r²SCAN run on GdYO2Te (space group I4mm, tetragonal) finished: bulk modulus = 84 GPa
G0W0 from r2SCAN run on sodium yttrium sulfide NaY2S3 (space group P6_3/mmc, hexagonal), start: r²SCAN finished: G0W0 quasiparticle lifetime of electrons 2 eV above the Fermi level = 3.7 fs, inelastic mean free path of electrons at 2 eV from one-shot GW = 1.7 nm, inelastic mean free path of electrons at 5 eV from one-shot GW = 0.5 nm
Meep, on r2SCAN with the gap of HSE06 run on LiIn3AlGeSb3 (space group Cm, monoclinic) finished: 365 nm extinction ratio as a wire-grid polarizer = 58.8 dB, pass-axis transmittance of the wire grid at 365 nm = 57 %
r²SCAN run on Pa2Ru4ZnSn (space group P4/mmm) finished: formation energy per atom = -0.41 eV/atom
r2SCAN+rVV10 run on LiYCd2Te4 (space group P3m1) finished: mean atomic volume = 33.0 Å^3/atom
r²SCAN run on thallium titanium oxide Tl2Ti2O7 (space group P2_1/m, monoclinic) finished: formation energy per atom = -2.15 eV/atom
r2SCAN+rVV10 run on B4O3N2 (space group P1, triclinic) finished: crystal density = 2.37 g/cc, energy above the lowest-energy combination of other phases = 48 meV per atom, cohesive energy per atom = 6.83 eV/atom
GGA-PBEsol run on La2Si2ON4 (space group P2_1, monoclinic) finished: magnetization M = 0.00 μB/atom
TASK run on HgGa2Ge2Si4Se2 (space group P-3m1, trigonal) finished: calculated Eg^dir − Eg (TASK) = 0.02 eV
r²SCAN run on Ti7O8N3 (space group C2/m) finished: spectral width of the transparent region above the lowest plasmon frequency = 0.00 eV, width of the spectral range with hyperbolic behavior = 0.32 eV, chroma in the L*a*b* color space = 12, color coordinate L* = 43, CIE a* = 7, colour coordinate b* = -10
r²SCAN run on rubidium calcium fluoride Rb6CaF8 (space group Fm-3m, cubic), (110)-oriented surface finished: surface energy per unit area = 0.41 J/m2
r²SCAN run on zinc zirconium titanium nitride Zn8Zr7TiN16 (space group Pm, monoclinic) finished: optical dielectric constant = 6.75, lowest optical phonon frequency at Γ = 68 cm-1, highest Γ-point phonon frequency including LO–TO splitting = 761 cm-1, average polar-mode frequency ⟨ω⟩ = 300 cm-1
HSE run on vanadium oxide V2O5 (space group Ama2, orthorhombic) finished: formation energy per atom = -2.35 eV/atom [experiment: V2O5 (Pmmn): formation enthalpy = -1550 kJ/mol (298 K, Kubaschewski thermochemical tables)]
r2SCAN+rVV10 run on AlSiCN (space group Pmn2_1, orthorhombic) finished: energy above the lowest-energy combination of other phases = 53 meV per atom
r²SCAN run on vanadium nitride VN (space group I4/mmm, tetragonal) finished: bulk modulus = 267 GPa [experiment: VN (Fm-3m): bulk modulus = 267.7 GPa (film, from elastic constants measured by line-focus acoustic microscopy)]
a learned potential, on a structure that the potential relaxed and DFT didn't run on strontium scandium antimonide SrScSb2 (space group P2_1/c, monoclinic) finished: volume of the MLFF-optimized structure without DFT optimization = 30.78 Å^3/atom, MLIP formation energy (MLIP-relaxed structure, no DFT relaxation) = -1.005 eV/atom, MLIP energy above competing phases (MLIP-relaxed structure, no DFT relaxation) = 88 meV per atom
HSE run on Cd2SeS (space group R3m, rhombohedral) finished: calculated band-gap energy = 1.62 eV
Boltzmann equation in r2SCAN run on TaNiAl intermetallic (space group F-43m, cubic), temperature: 300 finished: r2SCAN direction-averaged lattice thermal conductivity κL at 300 K = 40.6 W/m-K, r2SCAN BTE phonon thermal conductivity κph in the direction of poorest heat conduction at 300 K = 40.60 W/m-K, r2SCAN Boltzmann-transport lattice thermal conductivity anisotropy (highest/lowest direction) at 300 K = 1.00, average frequency-normalised phonon linewidth at 300 K (Boltzmann transport, r2SCAN) = 0.82 %, Wigner coherence term as a fraction of the total lattice thermal conductivity at 300 K (r2SCAN, Boltzmann transport) = 0.14 %
r²SCAN run on NbSiB (space group Pmmm, orthorhombic) finished: formation energy per atom = -0.62 eV/atom
r²SCAN run on CuIrO2 (space group R-3m), temperature: 300 finished: lattice thermal conductivity κL in the c direction at 300 K from the phonon BTE with the r2SCAN functional = 57.74 W/m-K, r2SCAN isotope effect P = (κ_pure − κ_nat)/κ_nat on the lattice thermal conductivity at 300 K = 6.1 %
r²SCAN run on K2GeH2 (space group P-1, triclinic), wavelength: 555, thickness: 200 finished: CIE a* = 10, colour coordinate b* = 3, chroma in the L*a*b* color space = 11, fraction of incident solar radiation absorbed by a flat surface = 70 %, T_vis (daylight, 200 nm thick film) = 8 %, width of the spectral range with hyperbolic behavior = 0.20 eV
GGA-PBEsol run on hafnium beryllium aluminum germanide Hf4Be4AlGe3 (space group P-6m2, hexagonal), (20-21)-oriented surface finished: surface energy per unit area = 1.98 J/m2
r²SCAN run on La2SnO5 (space group Pnma), temperature: 300 finished: lattice thermal conductivity κL in the c direction at 300 K from the phonon BTE with the r2SCAN functional = 3.21 W/m-K
r²SCAN run on HgAsP (space group Pna2_1, orthorhombic) finished: elastic shear modulus = 25 GPa, tensile modulus = 64 GPa